Simulation summary

| compound | space group | case | functional | remark | result | expt. |
|---|---|---|---|---|---|---|
| Bi2OS2 | P4/nmm | - | r2SCAN+rVV10 | - | bulk modulus B 72 GPa | - |
| zinc-blende GaAs | F-43m | carriers: electrons, per-atom: 0.1 | DFT-PBEsol | - | Tc at 0.1 e/atom electron doping 2.4 K; Tc (anisotropic, 0.1 e⁻/atom doping) 2.5 K; electron-phonon coupling constant λ at a doping of 0.1 electrons per atom 0.62; Allen-Dynes logarithmic average frequency ωln for n-type doping of 0.1 carriers per atom 9.4 meV | - |
| tetragonal Ti4CO | I-4m2, #119 | - | DFT (r2SCAN) | - | total magnetic moment per atom 0.0 μB/atom | - |
| (100)-oriented triclinic La10C4I15 surface | P-1, #2 | - | r2SCAN+rVV10 | - | surface energy σ 0.3 J/m^2 | - |
| LiCaNi2Ge2 | Pmn21 | - | DFT (r2SCAN) | - | minimum eigenvalue of the electron-phonon resistivity tensor ρe-ph at room temperature 18.02 uOhm cm; electrical resistivity anisotropy ratio (max/min) 2.55; phonon-limited resistivity at 77 K from the Ziman formula (r2SCAN) 3.60 uOhm cm; phonon-limited temperature coefficient of resistivity α (r2SCAN, 300 K) 0.370 % per K; Drude momentum relaxation time at room temperature calculated with r²SCAN 19.2 fs; unscreened plasma frequency ωp from the r²SCAN functional 3.19 eV | - |
| V3W | Fm-3m | - | DFT (r2SCAN) | - | calculated density 9.98 g/cc; decomposition energy ΔEd (compound minus competing phases) 1 meV/atom; cohesive energy (E_coh) 5.54 eV/atom; DOS at the Fermi level 1.20 per eV per atom | - |
| orthorhombic TiAsTe | Immm, #71 | - | r2SCAN+rVV10 | - | volume per atom 20 Å3/atom | volume = 20.00 Å³/atom (153 K, diffraction) |
| orthorhombic ScAsS | Pnma, #62 | temperature: 300 | hybrid DFT (HSE06) | k-mesh untested | lattice thermal conductivity along the most conductive direction at room temperature from the Boltzmann transport equation with HSE06 7.57 W m⁻¹ K⁻¹; mean phonon thermal conductivity κph at room temperature for isotopically pure material (Boltzmann transport, HSE06) 4.64 W m⁻¹ K⁻¹; HSE06 lattice thermal conductivity in the a direction at room temperature from the phonon BTE 4.19 W m⁻¹ K⁻¹; BTE-calculated LTC along the b axis at room temperature using HSE06 7.57 W m⁻¹ K⁻¹; component of the lattice thermal conductivity tensor along c at room temperature (DFT-HSE06, BTE) 2.09 W m⁻¹ K⁻¹ | - |